{"compound": "spinel Yb₂CdS₄", "experiment": "band gap 2.5 eV (spinel)", "method": "r²SCAN0", "calculated Eg (direct) [eV]": 3.10}
{"compound": "orthorhombic CsErZnTe₃", "space_group": "Cmcm", "system": "based on the r²SCAN-rVV10 crystal structure", "experiment": "band gap 2.12 eV (orthorhombic, approximate)", "method": "G0W0 from HSE06", "remark": "4f levels left out", "calculated Eg (direct) [eV]": 2.83}
{"compound": "cubic Na₂Te", "space_group": "Fm3̄m", "system": "based on the r²SCAN-rVV10 crystal structure", "method": "DD-RSH-CAM with spin-orbit coupling", "calculated Eg (direct) [eV]": 3.67}
{"compound": "cubic CdIn₂S₄", "space_group": "Fd3̄m", "system": "structure from r2SCAN relaxation", "experiment": "smallest direct gap 2.5 eV (300 K, reflectivity)", "method": "LC-ωPBE", "calculated Eg (direct) [eV]": 7.27}
{"compound": "hexagonal LaBr₃", "system": "based on the r²SCAN-rVV10 crystal structure", "experiment": "optical gap 5.4 eV (10 K, synchrotron luminescence excitation spectra)", "method": "PBE0", "calculated Eg (direct) [eV]": 5.37}
{"compound": "orthorhombic BaV₂O₆·H₂O", "space_group": "P2₁2₁2₁", "system": "structure from r2SCAN relaxation", "method": "PBE0", "calculated Eg (direct) [eV]": 5.54}
{"compound": "yellow InCl", "system": "based on the r²SCAN-rVV10 crystal structure", "method": "HISS", "calculated Eg (direct) [eV]": 2.79}
{"compound": "Dy4GaSbS9", "space_group": "Aea2", "system": "on the r2SCAN structure", "experiment": "band gap 2.58 eV (orthorhombic)", "method": "PBE0", "remark": "4f levels left out", "calculated Eg (direct) [eV]": 3.86}
{"compound": "kesterite Cu₂ZnGeS₄", "space_group": "I4̄", "system": "structure from r2SCAN relaxation", "experiment": "band gap 1.85 eV (kesterite, direct)", "method": "r²SCANh", "calculated Eg (direct) [eV]": 1.71}
{"compound": "monoclinic CuCd(SeO₃)₂", "space_group": "P2₁/c", "system": "structure from r2SCAN relaxation", "method": "HISS", "calculated Eg (direct) [eV]": 4.95}
{"compound": "CdCl2-type NiI₂", "experiment": "NiI2 (P-3m1): band gap 1.65 eV (film, 1 layer, 5 K, scanning tunnelling spectroscopy)", "method": "rev-vdW-DF2", "calculated Eg (direct) [eV]": 0.50}
{"compound": "triclinic AgPd(IO₃)₃", "space_group": "P1̄", "method": "PBE0", "calculated Eg (direct) [eV]": 4.27}
{"compound": "orthorhombic La₄FeSb₂Se₁₀", "space_group": "Pbcm", "system": "based on the r²SCAN-rVV10 crystal structure", "method": "r²SCANh", "calculated Eg (direct) [eV]": 1.37}
{"compound": "cubic Sc2O3", "space_group": "Ia-3", "system": "on the r2SCAN structure", "experiment": "band gap 6.3 eV (bixbyite)", "method": "r²SCANh", "calculated Eg (direct) [eV]": 5.38}
{"compound": "BiTaO4", "space_group": "Pnna", "system": "on the r2SCAN structure", "experiment": "BiTaO4 (P-1): band gap 2.77 eV (powder, UV-visible diffuse reflectance)", "method": "DD-r²SCANH with spin-orbit coupling", "calculated Eg (direct) [eV]": 4.72}
{"compound": "monoclinic Ca₂InNbO₆", "space_group": "P2₁/c", "method": "DFT-PBEsol", "calculated Eg (direct) [eV]": 3.70}
{"compound": "green phase BaYb₂CuO₅", "method": "B3LYP", "calculated Eg (direct) [eV]": 3.40}
{"compound": "monoclinic Ba(IO₃)₂·H₂O", "space_group": "C2/c", "method": "HSE06+D3", "calculated Eg (direct) [eV]": 5.29}
{"compound": "rock-salt NaF", "space_group": "Fm3̄m", "experiment": "band gap 11.5 eV", "method": "r²SCAN0", "calculated Eg (direct) [eV]": 10.05}
{"compound": "hexagonal Na₃Sb", "experiment": "band gap 1.1 eV (hexagonal, n-type photocathode)", "method": "DFT (r2SCAN)", "calculated Eg (direct) [eV]": 1.00}
{"compound": "monoclinic ZrSe₃", "space_group": "P2₁/m", "method": "r²SCAN0", "calculated Eg (direct) [eV]": 2.29}
{"compound": "β-LiGaO₂", "system": "structure from r2SCAN relaxation", "experiment": "band gap 5.2 eV", "method": "LC-ωPBE", "calculated Eg (direct) [eV]": 10.55}
{"compound": "monoclinic Cs₃Nb₂AsSe₁₁", "space_group": "Cc", "method": "r²SCAN0", "calculated Eg (direct) [eV]": 2.97}
{"compound": "orthorhombic perovskite SrPbO₃", "experiment": "band gap 1.76 eV (optical)", "method": "hybrid DFT (HSE06)", "calculated Eg (direct) [eV]": 1.52}
{"compound": "monoclinic ZrS₃", "space_group": "P2₁/m", "experiment": "smallest direct gap 2.57 eV (ZrSe3 type, single crystal, E perpendicular to b, optical absorption)", "method": "r²SCANh", "calculated Eg (direct) [eV]": 2.09}
{"compound": "monoclinic CrP₄", "space_group": "C2/c", "method": "HSEsol", "calculated Eg (direct) [eV]": 1.12}
{"compound": "monoclinic KPb₂Cl₅", "space_group": "P2₁/c", "experiment": "band gap 4.79 eV (monoclinic)", "method": "r²SCAN0", "remark": "it relaxed far from the starting structure", "calculated Eg (direct) [eV]": 5.76}
{"compound": "tetragonal zircon BiVO₄", "space_group": "I4₁/amd", "method": "r²SCANh", "calculated Eg (direct) [eV]": 3.60}
{"compound": "eitelite Na₂Mg(CO₃)₂", "method": "MS2", "calculated Eg (direct) [eV]": 5.27}
{"compound": "1T-PtS2", "space_group": "P-3m1", "method": "vdW-DF3-opt2", "calculated Eg (direct) [eV]": 0.64}
{"compound": "CdI2-type MnI₂", "system": "using the Hubbard-U-corrected r2SCAN-rVV10 structure", "experiment": "MnI2 (P-3m1): band gap 4.4 eV (film, 1 layer, scanning tunnelling microscopy and spectroscopy)", "method": "HISS", "calculated Eg (direct) [eV]": 4.17}
{"compound": "monoclinic Tl₂Hg₃Se₄", "space_group": "C2/c", "experiment": "optical gap 1.57 eV (at an unstated temperature)", "method": "MS2", "calculated Eg (direct) [eV]": 1.41}